With PBEsol, we obtain for strontium copper manganese arsenide (SrCuMnAs₂) (space group I4̄m2) a mean atomic volume of 19 Å^3/atom.
When SrCu2B2O6 (I4/mcm) is measured, the volume is 12.25 Å³/atom (diffraction). Calculations on SrCu₂B₂O₆ (space group I4/mcm) with MACE-MPA-0 (machine-learned potential) (remark: not the ground state) yield a mean atomic volume of 13 Å^3/atom.
Calculations on Sb substituting for Si (10-fold site) in Ta5Si3 (space group Fmmm) (1 in 12) with PBE (remark: doubtful: it includes the strain energy of another functional's geometry) yield a substitution energy of 1.8 eV.
Calculations on Co at the Ni position in titanium nickel silicide (TiNiSi₄) (space group R3̄m) (1 out of 4) with PET-OMat-S (machine-learned potential) yield a substitution energy of -0.3 eV.
Calculations on an isolated sheet of BiSbSeTe₂ (space group R3m) (thickness of 2 layers) with LDA (remark: doubtful) yield a conduction band minimum below the vacuum level of 4.8 eV.
With PET-OMat-S (machine-learned potential), we obtain for a neutral Ge-on-Te antisite defect (next to 3 Sb and 3 Te) in GeSb₂Te₄ (space group R3̄m) (28-atom supercell, referenced to the pure elements) a formation enthalpy of -0.1 eV.
With MACE-MPA-0 (machine-learned potential), we obtain for a neutral Sn-on-Hf antisite in HfSnO4 (space group Cmmm) (24-atom cell, from the pure elements) a formation enthalpy of 5.7 eV.
With PBE, we obtain for the rock-salt RbCl(001) surface (space group Fm3̄m) (d_slab = 13.1 Å) an E_vac − E_VBM of 6.0 eV.
With rVV10, we obtain for a neutral Se interstitial in WVSe₂Te₂ (space group P6̄m2) (cell size N_atoms = 24) a maximum atomic displacement in the host lattice of 1.345 Å.
With PW91, we obtain for intermetallic LiLaAg₂ (space group P4/mmm) a mean atomic volume of 23 Å^3/atom.
With LDA, we obtain for Ta at the Hf position in HfSSe (space group P3m1) (1 out of 9) (remark: doubtful) a total spin magnetic moment of the cell of 0.000 Bohr magnetons and a maximum atom-resolved spin moment of 0.000 Bohr magnetons.
Calculations on a neutral interstitial H atom in tungsten nitride (WN) (space group P3m1) (cell size N_atoms = 36) with LDA yield a density of states within about 0.4 eV of the Fermi energy of 0.606 states/eV per atom.